When tetragonal lanthanum oxybromide [P4/nmm, #129] is calculated with r2SCAN, the unit-cell edge length a is 4.141 angstrom, the lattice parameter c is 7.654 angstrom, the mass per unit volume is 5.940 g/cc and the average distance from each atom to its closest neighbor is 2.698 angstrom. Experiment gives LaOBr (P4/nmm) a = 4.159, c = 7.392 Å and a density of 6.11 g/cm³ (PbFCl type, X-ray density from lattice constants, X-ray diffraction).